First-principles data

Calculations on the Va_O⁰ defect (site 2 of 3) in zinc metavanadate (space group C2, No. 5) (36-atom cell) with HSEsol (remark: doubtful) yield a calculated widest band gap in the vicinity of the Fermi level of 1.402 eV. Experiment gives undoped ZnV2O6 (C2/m) a band gap of 2.09 eV (powder, diffuse reflectance).
Calculations on a Nb2Mo3(001) slab (space group C2/m, No. 12) (13.7 Å film) with optB88-vdW yield a density of states within about 0.2 eV of the Fermi energy of 0.815 states/eV per atom.
With DFT (PBE), we obtain for a gamma-TiCu(100) slab (space group P4/nmm, No. 129) (4.7 Å film) a density of states within about 0.2 eV of the Fermi energy of 1.150 states/eV per atom.
Calculations on ordered Cd0.4Hg0.2Zn0.4Se0.8S0.2 (space group Cm, No. 8) with DFT (PBEsol) yield a V/N of 25.7 Å³ per atom.
Calculations on ordered In0.5Ga0.5P0.25As0.75 (space group R3m, No. 160) with DFT (PBE) yield a unit-cell parameter a of 4.183 angstrom and a c-axis length of 41.01 angstrom.
With PBE+D4, we obtain for the N_i⁰ defect in elemental silver (27-atom cell) (remark: doubtful: the k-mesh, or the interpolation on it, may be too coarse) a density of states within about 0.4 eV of the Fermi energy of 0.326 states/eV per atom.
With HSE03, we obtain for an ordered Zr0.5Ti0.5O2(100) slab (space group I-4m2, No. 119) (7.8 Å film) an electron affinity (EA) of 3.47 eV.
With DFT (LDA), we obtain for CSi5 (space group C2/m, No. 12) a crystal density of 2.638 g/cc, a nearest-neighbor distance averaged over all atoms of 2.066 angstrom, a unit-cell parameter a of 13.32 angstrom, a b of 3.504 angstrom, a c-axis length of 8.578 angstrom and a conventional unit cell angle β of 106.5 deg.
With DFT (PBEsol), we obtain for ordered TaAs0.5P0.5 (space group P-6m2, No. 187) a lowest Γ-point phonon frequency excluding acoustic modes (imaginary reported as negative) of 154.6 cm⁻¹.
With PBE0@PBE, we obtain for the (110) surface of zinc-blende GaN (space group F-43m) (9.6 Å film) an electron affinity (EA) of 3.53 eV. When GaN (P63mc) is measured, the electron affinity is 4.06 eV (approximate).
Calculations on ScInAl4N6 (space group Cm, No. 8) with DFT (PBEsol) (remark: doubtful: it includes the strain energy of another functional's geometry) yield a formation enthalpy of -1.28 eV per atom.
With DFT (PBE), we obtain for a Ta2NbGe6(001) slab (space group C222, No. 21) (13.6 Å film) a WF of 4.38 eV.
Calculations on cobalt (space group Fm-3m, No. 225) with DFT (PBE) yield a net spin moment of 1.62 μB/atom. When Co (Fm-3m) is measured, the saturation moment per atom is 1.745 μB (cubic, 0 K, absolute saturation).
Calculations on WMo3S4Te4 (space group Pm) with DFT (PBE) (remark: doubtful: it includes the strain energy of another functional's geometry) yield a formation enthalpy of -0.40 eV per atom.
With rev-vdW-DF2, we obtain for a neutral O vacancy (site 2 of 2) in NiPO3 (space group C2/m) (30-atom cell) (remark: not the ground state) an average outward breathing displacement of the defect's nearest neighbours of 0.139 angstrom and a maximum host-atom displacement Δr_max of 1.334 angstrom.
With MS2, we obtain for Cs2PbSnBr2Cl4 (space group I4/mmm, No. 139) (remark: doubtful: it includes the strain energy of another functional's geometry) a formation enthalpy of -1.51 eV per atom.
With vdW-DF-C09, we obtain for Cu substituting for Mg in MgSiO3 (space group P-1) (1 in 6) a total spin magnetic moment of the cell of 1 μB and a largest single-site spin moment (m_max) of 0.606 μB.
Calculations on the As_Sn defect in Mg6HgSn (space group P4/mmm, No. 123) (1 in 4) with DFT (PBE) yield a substitutional energy of -0.27 eV.
With DFT (r2SCAN), we obtain for the Sb_i⁰ defect in marcasite-type nickel diantimonide (24-atom cell) a maximum host-atom displacement Δr_max of 2.299 angstrom.
Calculations on Ca2Ti2MnO8 (space group C2/m) with PET-OMat-S+D3(BJ) (machine-learned potential) yield a polycrystalline transverse sound velocity of 3.737 km/s and a Debye temperature from elastic constants of 542.5 K.
Calculations on V6HgGe (space group Pm-3, No. 200) with PET-OMAD-S (machine-learned potential) yield a V/N of 13.8 Å³ per atom.
With revPBE, we obtain for the (100) surface of IrCo2 (space group Immm) (3.9 Å film) (remark: doubtful: it includes the strain energy of another functional's geometry) an E_surf of 2.61 J m⁻².
Calculations on a sheet of SnPtS2Se2 (space group Pm) (1 layer) with PBE+D3(BJ) yield a cleavage energy of 0.47 J m⁻².
With DFT (PBE), we obtain for a neutral Y-on-Sc antisite (site 2 of 2) in Sc2YInAl2N6 (space group P1) (36-atom cell) an average outward breathing displacement of the defect's nearest neighbours of 0.124 angstrom and a maximum host-atom displacement Δr_max of 0.149 angstrom.